Calculations on Mo3Ti (Immm) with DFT (r2SCAN) yield a density of states within about 0.2 eV of the Fermi energy of 0.620 states/eV per atom, a mean Fermi velocity ⟨v_F⟩ of 5.070 10⁵ m/s, a directionally averaged bare plasma frequency of 6.170 eV and a ρ × λ (directional average) of 8.647 10⁻¹⁶ Ω m².
When SnCa2O4 (Pbam) at ambient pressure is measured, the volume is 13.02 Å³/atom (diffraction). With r²SCAN+D3(BJ)-ATM, we obtain for SnCa2O4 (Pbam) (at 12 GPa) a volume of 12.0 Å³/atom.
With PBEsol+DMFT, we obtain for Ti2SiO6 (C2) a largest long-lived d-shell local moment in the paramagnetic state of 0.000 μ_B and a largest instantaneous d-shell magnetic moment of 1.194 μ_B.
With DFT (r2SCAN), we obtain for GaCu2ScO4 (P-3m1) (+0.75% biaxial strain in the (0001) plane) a lattice parameter a of 3.123 Å, a lattice parameter c of 11.41 Å, a mass density of 5.271 g cm⁻³, a mean distance to the closest neighbouring atom of 1.895 Å, a d_min(O–first shell) of 1.832 Å and a d_max from O to its first coordination shell of 2.042 Å.
With EAM (force field), we obtain for WPt5 (P-62m) (+3% uniaxial strain along [1-100], other dimensions held) a lowest zone-center optical phonon frequency (negative if imaginary) of 35.16 cm-1.
Calculations on In3Ga5N6As2 (P3m1) with MACE-MPA-0 (machine-learned potential) yield an elastic tensor component C11 of 112.9 GPa, an elastic tensor component C12 of 43.62 GPa, an elastic tensor component C13 of 18.54 GPa, an elastic tensor component C33 of 91.75 GPa and an elastic tensor component C44 of -14.45 GPa.
Calculations on AlAgO2 (P63/mmc) with AM05 yield a theoretical minimum direct energy gap of 2.530 eV.
Calculations on RhCsS2 (Immm) with PET-OMat-S (machine-learned potential) yield a volume of 30.0 Å³/atom.
Calculations on Ba3Pd3Zn3GaSi2 (Cm) with DFT (PBEsol) yield a lattice parameter a of 7.513 Å, a cell parameter along the b axis of 13.01 Å, a lattice parameter c of 6.206 Å, a mass density of 6.304 g cm⁻³, a mean distance to the closest neighbouring atom of 2.683 Å and a β angle of the conventional unit cell of 113.8 °.
Calculations on TiMnCu2S2Se2 (Fmm2) with hybrid DFT (HSE06) (remark: not the ground state) yield a mass density of 4.404 g cm⁻³, a mean distance to the closest neighbouring atom of 2.339 Å, a lattice parameter a of 7.919 Å, a cell parameter along the b axis of 7.909 Å, a lattice parameter c of 10.88 Å and an avg. NN distance at the Mn site (4 neighbors) of 2.500 Å.
With hybrid DFT (HSE06), we obtain for SeO2 (Fdd2) (remark: doubtful: two programs disagree under PBEsol) a theoretical minimum direct energy gap of 4.859 eV.
Calculations on CuZrGeSi (P4/nmm) with DFT (PBEsol) yield a lowest zone-center optical phonon frequency (negative if imaginary) of 102.8 cm-1, an ab-plane electron-phonon resistivity at room temperature of 17.62 μΩ·cm, a ρ_ph(300 K) along c of 30.78 μΩ·cm, an electron-phonon coupling constant λ of 0.414 and an electron mean free path at room temperature of 7.681 nm.